Compound & Space group & System & measured & Functional & Remark & Result \\
\hline
Rh$_{2}$In$_{2}$Sn & P$\bar{3}$m1, trigonal & (0001) biaxial strain, ε = +1.5% & - & r2SCAN meta-GGA & without LO-TO splitting & highest zone-center phonon frequency 199 cm⁻¹ \\
Pt$_{7}$Zn & Fm$\bar{3}$m, cubic & - & - & MS2 & doubtful: it includes the strain energy of another functional's geometry & formation energy -0.19 eV per atom \\
MgCd$_{2}$BeTe$_{4}$ & Pm, monoclinic & - & - & PET-MAD-S 1.6 (machine-learned potential) & without LO-TO splitting & highest zone-center phonon frequency 424 cm⁻¹ \\
IrPt$_{2}$Al$_{2}$ & P$\bar{3}$m1, trigonal & under 20 GPa pressure & - & vdW-DF3-opt1 & - & density of states within about 0.2 eV of the Fermi level 0.218 states/eV per atom \\
La2AgSn & Fm-3m & - & - & AM05 & - & formation energy -0.53 eV per atom \\
RbIO$_{3}$ & R3m, rhombohedral & - & RbIO3 (Pm-3m): volume = 18.47 Å³/atom (diffraction) & DFT (PBEsol) & - & volume 18.0 Å³ per atom \\
SnTe$_{2}$ & P6$_{3}$/mmc, hexagonal & - & - & r2SCAN+rVV10 & - & density of states within about 0.2 eV of the Fermi level 0.495 states/eV per atom \\
BaTa2O6 & P-31m & - & BaTa2O6 (orthorhombic): band gap = 4.1 eV & DD-r2SCANH & - & computed band gap 6.96 eV \\
Cd$_{2}$Hg$_{2}$SeTe$_{3}$ & P3m1, trigonal & - & - & r2SCAN meta-GGA & - & formation energy -0.39 eV per atom \\
SrGa$_{2}$Bi & P4/mmm, tetragonal & - & - & HSE06 hybrid DFT & - & volume 26.6 Å³ per atom \\
NaC2O2 & C2/m & - & - & AM05 & doubtful & formation energy -0.99 eV per atom \\
Fr$_{2}$Li$_{3}$Cl$_{5}$ & C2/m, monoclinic & - & - & DFT (PBEsol) & - & volume 26.7 Å³ per atom \\
Ni$_{5}$Al & Cmmm, orthorhombic & ε_[001] = -1.5%, uniaxial & - & r2SCAN meta-GGA & - & lattice constant a 3.544 Å; lattice constant b 10.57 Å; lattice constant c 3.451 Å; density 8.233 g/cm³; mean distance to the nearest neighbour 2.453 Å; shortest distance from Ni to its first shell of neighbours 2.443 Å \\
HfZrTa$_{2}$N$_{2}$ & Imma, orthorhombic & - & - & BEEF-vdW & - & volume 14.5 Å³ per atom \\
Rb$_{2}$AgAsF$_{6}$ & Fm$\bar{3}$m, cubic & - & - & r2SCAN meta-GGA & - & lowest optical phonon at the zone centre (negative if imaginary) -45.02 cm⁻¹; mean electronic relative permittivity 2.842; long-wavelength refractive index (mean over directions) 1.686; birefringence (extraordinary less ordinary index) 0.000 \\
MgSnO3 & R3c & - & - & r2SCAN meta-GGA & without LO-TO splitting & highest zone-center phonon frequency 699 cm⁻¹ \\